Al2SSe2 in I41md, at 1 GPa; TM; mean atomic volume: 25.5 Å^3/atom
ordered Mg2Si0.5Ge0.5O4 in F-43m, +0.75% equibiaxial strain in (001); r2SCAN; mean atomic volume: 9.8 Å^3/atom
Ta-W-Mo compound Ta3W3Mo2 in Immm; EAM (force field); mean atomic volume: 16.5 Å^3/atom
Ca-Pd-Au-In compound Ca2PdAu3In2 in P3m1; MACE-MPA-0 (machine-learned potential); mean atomic volume: 22.5 Å^3/atom
Fr3HBr2 in P-3m1; PET-MAD-S 1.6+D3(BJ) (machine-learned potential); mean atomic volume: 42.0 Å^3/atom
AlIn4N3Sb2 in Imm2; MACE-MPA-0 (machine-learned potential); mean atomic volume: 21.5 Å^3/atom
Sc4AsSe3 in Cmmm, -1.5% uniaxial strain along [010]; PBEsol; mean atomic volume: 19.5 Å^3/atom
Ta-W compound Ta2W3 in R-3m, uniaxial strain ∥ [0001]: -1.5%; MACE-MPA-0 (machine-learned potential); mean atomic volume: 16.8 Å^3/atom
Co-V compound CoV in Pm-3m, uniaxial strain ∥ [110]: -0.5%; CHGNet 0.3.0 (machine-learned potential); mean atomic volume: 12.2 Å^3/atom
Ti2YS4I in P4/mmm; PBEsol; mean atomic volume: 24.5 Å^3/atom
Sr2ZnH6 (strontium zinc hydride) in I4/mmm; r2SCAN; mean atomic volume: 11.7 Å^3/atom
ZnNbVO6 in Cm, -1% uniaxial strain along [100]; HSE06; mean atomic volume: 11.7 Å^3/atom
SrSi2-type BaSi2; PBEsol; mean atomic volume: 24.8 Å^3/atom [observed: BaSi2 (P-3m1): volume = 25.20 Å³/atom (diffraction)]
Zr-Co-Ni-Pb compound Zr2CoNiPb2 in P-4m2; WC; mean atomic volume: 19.6 Å^3/atom
AgLaSeSO8 in P3m1, +2.4% equibiaxial strain in (0001); HSE06; mean atomic volume: 16.4 Å^3/atom
C4H6S4 in P21/c; HSE06+D3(BJ); mean atomic volume: 12.6 Å^3/atom [observed: volume = 13.47 Å³/atom (293 K, diffraction)]